| Crystal | Symmetry | Case | Theory | Result | measured |
|---|---|---|---|---|---|
| magnesium oxide(001) surface | - | 16.8 Å film | r2SCAN meta-GGA | computed direct band gap 4.346 eV | bulk MgO (Fm-3m): band gap 7.8 eV |
| HfSeTe | P3m1, #156 | two-dimensional crystal, 2 layers | PBE+D3(BJ) | energy of cleavage 0.48 J/m^2 | - |
| ZnCdBe₂Te₂Se₂ | Cm, #8 | - | PET-OMat-S (machine-learned potential) | B0 52 GPa | - |
| Ga₂TeSe | P6₃mc, #186 | - | SCAN | harmonic average of the effective mass of holes over crystal directions 0.268 mₑ | - |